Within HISS, MgCd₂Zn₂O₅ in R3m, No. 160 (+1% biaxial strain parallel to (101̄0)) is found to have a cell volume per atom of 13.4 Å³/atom.
Within r2SCAN-L, HfAl₅ in Cmmm, No. 65 (uniaxial strain ∥ [001]: +1%) is found to have a cell volume per atom of 16.5 Å³/atom.
TaZr₂Si₃C₆ in P3m1, No. 156 was studied in PET-MAD-S 1.6 (machine-learned potential), where its cell volume per atom equals 13.0 Å³/atom.
Within r2SCAN, Li3SeO4F in P-43m is found to have a cell volume per atom of 11.0 Å³/atom.
LiAuTe in F4̄3m, No. 216 was studied in LDA, where its cell volume per atom equals 21.2 Å³/atom.
ReO3-type TiF₃ was studied in PBEsol+U, where its cell volume per atom equals 14.9 Å³/atom. When TiF3 (R-3c) is measured, the volume is 14.53 Å³/atom (diffraction).
Cs₂ZnI₃Cl in Immm, No. 71 was studied in r2SCAN, where its cell volume per atom equals 41.2 Å³/atom.
Within HSE06, Pt₂Cu₂AsPS₄ in Cm, No. 8 (P = 4 GPa) is found to have a cell volume per atom of 16.5 Å³/atom.